* InCrO3 (R3c): HSE06 spin-alignment-induced bandgap narrowing in HSE06 0.14 eV, FM-state bandgap (HSE06) 3.46 eV
* tetragonal Sr2NiMoO6: PBEsol+DMFT at 600 K, paramagnetic maximum root-mean-square z component of the instantaneous local moment in DMFT 1.89 μB, DMFT long-time local moment along one axis in the paramagnetic state, maximum over sites 1.8 μB, E_g (DMFT, paramagnetic) 2.0 eV; vs lab value: Sr2NiMoO6 (I4/m): band gap 2.1 eV (nanostructure, optical absorption)
* PdSnF6 (No. 87): r2SCAN ρ 4.28 g cm⁻³, signed distance to the hull of all other phases (positive above) 22 meV atom⁻¹, E_coh per atom 3.78 eV per atom
* EuGa2 (No. 194): r2SCAN ρ 7.25 g cm⁻³, signed distance to the hull of all other phases (positive above) -30 meV atom⁻¹, E_coh per atom 3.25 eV per atom, DOS at the Fermi level 0.17 per eV per atom
* CdZr2N2Cl4 (No. 186): r2SCAN+rVV10 net magnetic moment μ 0.00 μB/atom
* BaScCu2P2 (No. 164): r2SCAN mean atomic volume 18.9 Å3/atom
* RbK2FeO4 (Fmm2): r2SCAN net magnetic moment μ 0.00 μB/atom
* K2NaAlAs2 (No. 72): DD-r2SCANH with spin-orbit coupling difference between the lowest direct and fundamental band gaps (E_dir − E_g) in DD-r2SCANH 0.15 eV
* NiFe3O6 (P1): r2SCAN+U (remark: the magnetic order is undecided) max. atomic moment 3.87 μB, J_s 0.47 T, min(E_non-FM) − E_FM -133.1 meV per magnetic atom
* hexagonal LiI: PBE net magnetic moment μ 0.00 μB/atom
* ZrSi4C5 (No. 160): PBE ρ 3.89 g cm⁻³, signed distance to the hull of all other phases (positive above) 222 meV atom⁻¹, E_coh per atom 6.49 eV per atom
* Ca2CrRuO6 (No. 148), double counting: following, kelvin: 600: PBEsol+DMFT at 600 K, paramagnetic calculated paramagnetic-phase band gap from dynamical mean-field theory 1.3 eV, DMFT long-time local moment along one axis in the paramagnetic state, maximum over sites 2.8 μB, maximum root-mean-square z component of the instantaneous local moment in DMFT 3.03 μB
* Sc3Rh5In2 (R-3m): r2SCAN ρ 8.92 g cm⁻³, signed distance to the hull of all other phases (positive above) 2 meV atom⁻¹, E_coh per atom 5.36 eV per atom, DOS at the Fermi level 0.20 per eV per atom
* LiBS3 (Aea2): TASK calculated energy gap 2.68 eV
* BaPbF6 (No. 166): r2SCAN ρ 6.00 g cm⁻³, signed distance to the hull of all other phases (positive above) 12 meV atom⁻¹, E_coh per atom 4.22 eV per atom
* KCa2Sb2 (No. 139): r2SCAN net magnetic moment μ 0.00 μB/atom